tetragonal hafnium dioxide(100) surface (P42/nmc), 7.1 Å slab
functional: optB88-vdW
ionization potential: 6.4 eV

MnBi2Se2Te2 (R-3m), sheet, 2 layers
functional: LDA (VWN)
magnetic moment: 0.7 μB/atom

orthorhombic RuCoCuAl3(010) surface (Amm2), 4.1 Å slab
functional: DFT-PBEsol
density of states within about 0.2 eV of the Fermi level: 0.832 states/eV per atom
spin polarisation near the Fermi level: -7.36 %

orthorhombic Cd2ZnS2Se (Imm2)
functional: PBE+D3
calculated smallest direct gap: 1.152 eV

orthorhombic CaCuPt4 (Cmmm)
functional: revPBE
density of states within about 0.4 eV of the Fermi level: 0.753 states/eV per atom
energy of mixing from CaCu5 and CaPt5 in the P6/mmm structure: -41.24 meV/atom

BeGa2Ti3 (P-3m1)
functional: DFT-PBEsol
calculated band gap: 0.0 eV

trigonal ordered In0.5Ga0.5Sb(11-20) surface (P3m1), 8.9 Å slab
functional: DFT-PBEsol
mean distance to the nearest neighbour: 2.679 Å
distance between the film's outermost nuclei: 7.521 Å
shortest distance between two atoms: 2.614 Å

hexagonal Nb4C2PS (P-6m2), with +2.4% equibiaxial strain applied parallel to (0001)
functional: DFT-PBE
density of states within about 0.4 eV of the Fermi level: 0.396 states/eV per atom

monoclinic In3Ga3B2N8 (Cm)
functional: HSE03
calculated band gap: 1.0 eV

orthorhombic CoMnAs2(100) surface (Pmn21), 5.2 Å slab
functional: DFT (LDA)
work function: 4.7 eV

carbon, 2D slab
functional: r²SCAN+D3(BJ)
work function: 4.3 eV

WMoSe4 (Pmmn)
functional: r²SCAN+D3(BJ)-ATM
calculated smallest direct gap: 1.372 eV
measured: WMoSe4 (alloy, P63/mmc): smallest direct gap = 1.6 eV (80 K, reflectance)

BiSbBr6 (R3), Si substituting for Bi, 1 in 4
functional: DFT (LDA)
remark: doubtful: it includes the strain energy of another functional's geometry
substitution energy: 1.1 eV

monoclinic IrRh5(100) surface (C2/m), 19.9 Å slab
functional: DFT-PBE
mean distance to the nearest neighbour: 2.687 Å
distance between the film's outermost nuclei: 17.63 Å
shortest distance between two atoms: 2.665 Å

pyrochlore lanthanum dititanate (Fd-3m), aluminum substituting for titanium, 1 in every 8 substituted
functional: DFT-r2SCAN
remark: doubtful: the moment doesn't fit the electron count, so bands are partly filled on this k-mesh
net spin moment of the cell: 0.667 μB
largest spin moment on one atom: 0.053 μB

cubic ordered Mg0.75Zn0.25O (Pm-3m), copper substituting for magnesium, 1 in every 12 substituted
functional: DFT-PBEsol
substitution energy: 5.1 eV

C40 niobium disilicide(0001) surface (P6422), 8.8 Å slab
functional: DFT-r2SCAN
remark: doubtful: it includes the strain energy of another functional's geometry
surface energy: 2.4 J/m2

rhombohedral LiGeSi(11-20) surface (R3m), 9.7 Å slab
functional: PET-MAD-S 1.6 (machine-learned potential)
surface energy: 1.1 J/m2

rhombohedral GaSbP6(11-20) surface (R3m), 14.5 Å slab
functional: DFT-r2SCAN
density of states within about 0.2 eV of the Fermi level: 0.168 states/eV per atom

tetragonal lanthanum aluminum oxide(100) surface (I4/mcm), 8.1 Å slab
functional: DFT (LDA)
electron affinity: 2.9 eV

orthorhombic IrMoO5 (Amm2), neutral missing iridium atom, (001) biaxial strain ε = +1.2% (indexed on the ordered crystal's axes), 28 atoms per cell
functional: LAK
density of states within about 0.4 eV of the Fermi level: 0.254 states/eV per atom

tetragonal HfNi4As2 (P42/mnm)
functional: DFT-PBEsol
remark: doubtful: it includes the strain energy of another functional's geometry
formation energy: -0.5 eV/atom

tau-boride Zr2Co21B6
functional: DFT-PBEsol
density of states within about 0.4 eV of the Fermi level: 1.110 states/eV per atom
spin polarisation near the Fermi level: -46.16 %
largest spin moment on one atom: 1.599 μB

cubic LiGa3(111) surface (Pm-3m), 4.6 Å slab
functional: vdW-DF-cx
remark: doubtful: it includes the strain energy of another functional's geometry
surface energy: 0.7 J/m2

corundum-type indium sesquioxide(0001) surface, 7.2 Å slab
functional: DFT-PBEsol
surface energy: 1.1 J/m2

monoclinic CuAl6(100) surface (C2/m), 11.2 Å slab
functional: DFT-PBE
density of states within about 0.2 eV of the Fermi level: 0.399 states/eV per atom

monoclinic Al3BP4(010) surface (Cm), 7.4 Å slab
functional: MACE-MPA-0 (machine-learned potential)
surface energy: 0.6 J/m2

triclinic Zn4SnGeSi2N8 (P1)
functional: DFT-PBE
mean distance from Sn to its 4 nearest neighbours: 2.048 Å

rock-salt HfN (Fm-3m), S substituting for N, 1 in 16
functional: DFT-PBEsol
lattice constant a: 4.542 Å
mean distance from the doped site to its 6 nearest neighbours: 2.431 Å
change in volume per atom: 3.005 %

TiSnS4 (P-3m1), under -0.8% of biaxial strain in the (0001) plane
functional: PBE+D3(BJ)
lattice constant a: 3.503 Å
lattice constant c: 11.41 Å

SnSiO4 (Cmmm), neutral O vacancy (4-fold site), 24-atom cell
functional: DFT-PBE
calculated widest gap near the Fermi level: 2.248 eV
calculated gap between filled and empty levels: 2.248 eV

ilmenite-type cobalt metatitanate
functional: r²SCAN+rVV10
magnetic moment: 0.6 μB/atom